- beta-PtO2 (Pnnm): HSE06 volume 10.6 Å³ per atom
- Ba₂CdSe₃ (No. 62): r²SCAN volume 31.7 Å³ per atom; vs observed: volume = 30.79 Å³/atom (diffraction)
- LuZrGe (No. 139): r²SCAN volume 21.8 Å³ per atom
- Ti₂Mo₃H₂ (No. 139): r²SCAN volume 11.9 Å³ per atom
- La6PtZn2 (P-62m): PBEsol volume 27.6 Å³ per atom
- Cd₁₂Si₂₃C₂₃ (No. 156): PBEsol volume 12.5 Å³ per atom
- Ba₂SrSi (No. 62): r²SCAN volume 44.1 Å³ per atom
- Pt₂Al₃ (No. 164): rev-vdW-DF2 volume 16.1 Å³ per atom
- Hf₃Al₂ (No. 136): r²SCAN volume 19.6 Å³ per atom
- CsAu3S2 (P-3m1): r2SCAN+rVV10 volume 27.8 Å³ per atom; vs observed: volume = 28.11 Å³/atom (diffraction)
- TaCuGeSi (No. 129): r²SCAN volume 14.5 Å³ per atom
- NaSnAs (No. 186): r2SCAN+rVV10 volume 26.8 Å³ per atom